Simulation summary

r2SCAN+rVV10 gives MgZnSe2 (space group Pmn21) a magnetic moment of 0.0 μ_B/atom. DFT (r2SCAN) gives In₂MgSe₃ (space group P3m1) a cell volume per atom of 29 Å³ per atom. As measured, Ni3O8V2 (Cmce) has a highest zone-centre phonon of 885 cm⁻¹ (orthorhombic Kagome-staircase, powder, 300 K, FTIR transmission). hybrid DFT (HSE06) gives kagome-staircase Ni₃O₈V₂ a highest Γ-point phonon frequency without LO–TO splitting (HSE06) of 921 cm-1, an IR intensity of the strongest mode (HSE06) of 2738 km/mol per formula unit, a ΣI_IR/V (all modes, HSE06) of 81.66 km/mol per Å³ and a fraction of the total IR intensity in the strongest line (HSE06) of 24 %. DFT (r2SCAN) gives Si2C (space group Pna21) a mass density of 2.89 g cm⁻³, a formation energy with respect to competing phases of 675 meV per atom, a cohesion energy of 5.17 eV atom⁻¹ and a DOS at the Fermi level of 0.17 per eV per atom. the Bethe-Salpeter equation (on r2SCAN's bands) predicts that Na2SeO4 (space group Fddd) (gap: G0W0) has a lowest singlet exciton binding energy from the Bethe–Salpeter equation of 2.047 eV, an energy of the first bright exciton relative to the lowest singlet exciton of 1440 meV, an offset above S_1 of the lowest singlet exciton that is not optically dark of 232 meV and a singlet–triplet energy gap ΔE_ST of 533.3 meV. DFT (r2SCAN) predicts that O₉P₂Sb₂Tl₂(100) surface (space group P2₁2₁2) has an E_surf of 0.2 J/m^2. HSE06 with spin-orbit coupling where it matters, at 300 K gives alpha-ClNZr a HSE06 density-of-states hole mass m_dh of 1.59 mₑ. DFT (r2SCAN) predicts that KNaO₆TaW (space group P4bm) has a shear modulus of elasticity of 121 GPa and a modulus of elasticity in tension of 301 GPa. DFT (r2SCAN) gives O₁₆Sn₇Ti (space group Immm) a magnetic moment of 0.0 μ_B/atom. r2SCAN+rVV10 predicts that Sc2OS (space group P63/mmc) has a shear modulus of elasticity of 99 GPa and a modulus of elasticity in tension of 242 GPa. DFT (r2SCAN) gives La6Al6Sn36Sb11 (space group P-3m1) a magnetic moment of 0.0 μ_B/atom. Boltzmann equation in r2SCAN, with Al's mass set to 69.7 gives AlMg₂N₄Sb (space group I4̄) (temperature: 300, mass of: Al, mass: 69.7) a r2SCAN Boltzmann-transport lattice thermal conductivity κ_lat at 300 K, averaged over x, y and z, with the mass of one element artificially changed of 54.43 W m⁻¹ K⁻¹, a largest eigenvalue of κ_lat (r2SCAN, phonon BTE, T = 300 K, one element's mass altered) of 56.79 W m⁻¹ K⁻¹, a lowest directional κ_L at 300 K (r2SCAN, phonon BTE, mass of one element altered) of 53.26 W m⁻¹ K⁻¹, a ratio of κ_ph along the most conductive direction to that along the least conductive at 300 K with one element assigned a different mass (Boltzmann transport, r²SCAN meta-GGA) of 1.07, a r2SCAN BTE isotope-pure κ_ph at T = 300 K, averaged over directions, with one element assigned a different mass of 56.02 W m⁻¹ K⁻¹ and a mean relative phonon linewidth at 300 K (BTE, r2SCAN, one element's mass changed) of 0.39 %.